{"compound": "Pd₂ZrGa", "space_group": "Fm-3m", "method": "DFT (r2SCAN)", "energy of formation [eV per atom]": -0.75}
{"compound": "Cu₃WO₆", "space_group": "Pa-3", "method": "DFT (r2SCAN)", "energy of formation [eV per atom]": -1.36}
{"compound": "Cu5V2O10", "space_group": "P21/c", "method": "r²SCAN+U", "energy of formation [eV per atom]": -1.45}
{"compound": "Y₂ZnGa₃", "space_group": "P3m1", "method": "DFT (r2SCAN)", "energy of formation [eV per atom]": -0.69}
{"compound": "Fe2Pd3", "space_group": "Cmcm", "method": "DFT (r2SCAN)", "energy of formation [eV per atom]": -0.11}
{"compound": "CsPrZnSe3", "space_group": "Cmcm", "method": "r²SCAN+rVV10", "energy of formation [eV per atom]": -1.63}
{"compound": "Ga₂TeS₅", "space_group": "P1", "method": "r²SCAN+rVV10", "energy of formation [eV per atom]": -0.44}
{"compound": "As2Se3", "space_group": "R-3m", "system": "no spin", "method": "r²SCAN+rVV10", "energy of formation [eV per atom]": -0.10, "measured": "As2Se3 (P21/c): formation enthalpy -86.11 kJ/mol (powder, 298.15 K, fluorine combustion calorimetry)"}
{"compound": "Sr₃P₂ (strontium phosphide)", "space_group": "C2/m", "method": "r²SCAN+rVV10", "energy of formation [eV per atom]": -1.27, "measured": "Sr3P2 (phase not stated): formation enthalpy -152 kcal/mol, or -1.32 eV/atom (298 K)"}
{"compound": "NaZr₃N₄", "space_group": "Cmmm", "method": "DFT (r2SCAN)", "energy of formation [eV per atom]": -1.65}
{"compound": "Sb₄SeS₂", "space_group": "R-3m", "method": "r²SCAN+D4", "energy of formation [eV per atom]": -0.15}
{"compound": "Mg₂O(SO₄)", "space_group": "C2/m", "method": "DFT (r2SCAN)", "energy of formation [eV per atom]": -2.29}
{"compound": "Zr₂O", "space_group": "P312", "method": "DFT (PBEsol)", "energy of formation [eV per atom]": -1.90}
{"compound": "RbNaCdO₂", "space_group": "C2/c", "method": "r²SCAN+rVV10", "energy of formation [eV per atom]": -1.35}
{"compound": "Na2Pd3O4", "space_group": "Immm", "method": "DFT (r2SCAN)", "energy of formation [eV per atom]": -1.01}
{"compound": "CuHg₇Cd₂₄Se₃₂", "space_group": "P-43m", "method": "r²SCAN+rVV10", "energy of formation [eV per atom]": -0.59}
{"compound": "Zr4C3N", "space_group": "R-3m", "method": "DFT (r2SCAN)", "energy of formation [eV per atom]": -1.27}
{"compound": "NaCd", "space_group": "Fd-3m", "method": "DFT (r2SCAN)", "energy of formation [eV per atom]": -0.10}
{"compound": "Rb2Pt(CN)4", "space_group": "Imma", "method": "DFT (r2SCAN)", "energy of formation [eV per atom]": -0.27}
{"compound": "TaMn₃Ni₁₂", "space_group": "Im-3m", "method": "DFT (r2SCAN)", "energy of formation [eV per atom]": -0.23}
{"compound": "BaSrMgWO₆", "space_group": "F-43m", "method": "DFT (PBEsol)", "energy of formation [eV per atom]": -2.83}
{"compound": "Zr4AlN2", "space_group": "P63/mmc", "method": "revTPSS", "energy of formation [eV per atom]": -1.22}
{"compound": "Na₂ZnSi₂O₆", "space_group": "Fdd2", "method": "DFT (r2SCAN)", "energy of formation [eV per atom]": -2.55}
{"compound": "Ac₂CdTl", "space_group": "Fm-3m", "method": "DFT (r2SCAN)", "energy of formation [eV per atom]": -0.42}